Calculated properties

Crystal; Space group; Functional; Optical dielectric constant calculated with r2SCAN; expt.
Sr3GeO; Pnma; r²SCAN; 11.23; -
ZnCN2; I-4m2, No. 119; r²SCAN; 3.50; -
BaTe4O9; C2/c, No. 15; r²SCAN; 4.07; -
LaY3S6; R-3, No. 148; r²SCAN; 5.41; -
Li2Ca2Si5O13; P-1, No. 2; r²SCAN; 2.58; -
NaLiZn3O4; Cm, No. 8; r²SCAN; 3.72; -
KLaNb2O7; Amm2, No. 38; r²SCAN; 4.08; -
ScB3O6; C2, No. 5; r²SCAN; 2.75; -
CdAlBiTe; R3m, No. 160; r²SCAN; 11.45; -
Cd3BeSe4; P-43m; r²SCAN; 6.31; -
Cu2MgGeSe4; I-42m; r²SCAN; 9.51; -
Ag2HgSiSe3S; Pmn21, No. 31; r²SCAN; 7.78; -
Ta2SbS10; P21212; r²SCAN; 5.44; -
CaZn2N2; P-3m1, No. 164; r²SCAN; 6.97; -
MgSi2O5; Pbam, No. 55; r²SCAN; 3.05; -
Ba3MgNb2O9; P-3m1, No. 164; r²SCAN; 4.49; -
Li3VS4; P-43m, No. 215; r²SCAN; 3.06; -
TiSn2O6; P42/mnm, No. 136; r²SCAN; 4.89; -
Ca3Al2O6; P1, No. 1; r²SCAN; 2.80; -
K2NiF4-type Sr2TiO4; -; r²SCAN; 4.55; electronic permittivity = 4.5 (powder, infrared reflectivity fit)
MgPdF6; Fm-3m, No. 225; r²SCAN; 2.39; -
Y2MoO6; P2/c, No. 13; r²SCAN; 4.81; -
Li2CaSiO4; I-42m; r²SCAN; 2.90; -
MgHfO3; R3c; r²SCAN; 3.84; -